Li2TaNbO6 (R3) (+2.4% uniaxial strain along [0001]) was studied in LDA, where its theoretical energy band gap equals 3.33 eV.

Within GGA-PBEsol, monoclinic AlCsO4Si (C2) is found to have a theoretical energy band gap of 4.59 eV.

rhombohedral ordered In0.25Ga0.75Sb (R3m) (at 8 GPa) was studied in GGA-PBEsol (remark: doubtful: the gap is so narrow that the bands may be crossed or inverted), where its theoretical energy band gap equals 0.06 eV. As measured, In0.25Ga0.75Sb (alloy, F-43m) at ambient pressure has a band gap of 0.5 eV (polycrystal, 300 K, electrical and optical).

tetragonal ordered PdSi0.25Ge0.75 (I4mm) (-0.8% uniaxial strain along [100]) was studied in PBE+rVV10L, where its theoretical energy band gap equals 0.00 eV.

WP (P-6m2) (+3% biaxial strain in the (0001) plane) was studied in GGA-PBEsol, where its theoretical energy band gap equals 0.00 eV. Experiment gives unstrained WP (Pnma) a band gap of 0 eV (a metal, no gap).

Within HSE03, cubic BaHf2O6Sr (Fm-3m) (on the lattice of BaSrTi2O6) is found to have a theoretical energy band gap of 5.18 eV.

Within HSE, a sheet of ZrTiSeS3O2 (+1% biaxial strain in its plane) is found to have a theoretical energy band gap of 1.72 eV.

orthorhombic ordered Ge0.5Si0.5O2 (C2221) was studied in revPBE, where its theoretical energy band gap equals 4.40 eV.